MACE-MPA-0 (machine-learned potential) gives Ir4Pt5 [I4/mmm] (remark: without LO-TO splitting) a highest optical phonon frequency at Γ of 173 cm⁻¹.

DFT (r2SCAN) predicts that monoclinic Ag2 Au8 In1 Sn1 [C2/m] has a calculated density of 15.33 g cm⁻³, a ⟨d_NN⟩ of 2.934 Å, a lattice parameter a of 9.843 Å, a lattice constant b of 8.850 Å, a c of 5.123 Å and an angle β between the conventional lattice vectors a and c of 100.6 deg.

hybrid DFT (HSE06) gives orthorhombic As3 Ba4 P1 Pt8 [C222] a ΔH_f of -0.99 eV/atom.

SevenNet-l3i5+D3(BJ) (machine-learned potential) gives the point defect In_Sr (4-fold site) in orthorhombic Hf1 O3 Sr1 [Cmcm] (sublattice concentration 1/8) a substitutional energy of 4.89 eV.

DFT (LDA) predicts that Ti₂AlC MAX phase [P6₃/mmc] has a mean density of states in a window of roughly ±0.4 eV centred on E_F of 0.418 states/eV per atom.

vdW-DF3-opt2 predicts that the (110) surface of Ca5Ga [P4/mmm] (7.9 Å film) (remark: doubtful: it includes the strain energy of another functional's geometry) has a surface energy of 0.60 J/m^2.

PBEsol+DMFT predicts that a neutral O interstitial in FeOBr [P2/c] (24-atom cell) has a largest lasting magnetic moment of any d shell in the paramagnetic regime of 4.730 Bohr magnetons and a largest equal-time local magnetic moment of any d shell of 4.754 Bohr magnetons.

hybrid DFT (HSE06) gives the (11-20) surface of CoPtNiAl [R3m] (5.4 Å film) a calculated band-gap energy of 0.00 eV.

DFT (PBEsol) gives the tetragonal Au1 In3 Zr4(110) surface [P4/mmm] (4.4-Å-thick slab) a vacuum work function of 3.99 eV.

DFT (LDA) gives ZrCuSn [P-6m2] (remark: doubtful: it includes the strain energy of another functional's geometry) a ΔH_f of -0.40 eV/atom.

CAM-B3LYP predicts that Br substituting for Po in Sr2MgPoO6 [C2/m] (1 in 4) (remark: doubtful: the cell isn't fully relaxed) has a calculated largest spacing between adjacent energy levels near the Fermi level of 3.550 eV, a calculated energy gap between occupied and unoccupied states of 3.550 eV, a total spin moment m_s of the cell of 1 Bohr magnetons and a maximum site-projected spin moment of 0.143 Bohr magnetons.

hybrid DFT (HSE06) predicts that the point defect Zn_Pd in δ-Pd₂Al₃ (sublattice concentration 1/18) has a substitutional energy of 2.10 eV.

hybrid DFT (HSE06) predicts that V substituting for Ag in chalcopyrite AgAlSe2 [I-42d] (25% V) has a calculated largest spacing between adjacent energy levels near the Fermi level of 0.963 eV, a calculated energy gap between occupied and unoccupied states of 0.258 eV, a total spin moment m_s of the cell of 4 Bohr magnetons and a maximum site-projected spin moment of 3.084 Bohr magnetons. Experimentally, undoped AgAlSe2 (I-42d) has a band gap of 2.7 eV (powder, diffuse reflectance).

DFT (PBEsol) gives the point defect Vac_O[0] (next to 1 Fe and 2 Ir) in tetragonal Fe1 Ir1 O4 [I4₁md] (supercell of 24 atoms) an average outward relaxation of the first-neighbor shell around the defect of -0.104 Å and a maximum host-atom displacement of 0.218 Å.

r²SCAN+D3(BJ)+SOC gives the (100) surface of Cu2GaAsSe4 [I-42m] (8.5 Å film) (remark: doubtful: it includes the strain energy of another functional's geometry) a surface energy of 0.67 J/m^2.

DFT (PBEsol) gives the trigonal O6 Pt1 Sr1 W1(11-20) surface [P312] (5.2-Å-thick slab) (remark: doubtful: the gap is so narrow that the bands may be crossed or inverted) a calculated smallest valence-to-conduction band gap at the same k-point of 0.121 eV.